How well do first-principles methods describe C4H6O3 (P21/c)?

Volume: calculated: r2SCAN+rVV10 7.99 Å³/atom | expt.: 8.72 Å³/atom (110 K, diffraction); 8.87 Å³/atom (200 K, diffraction)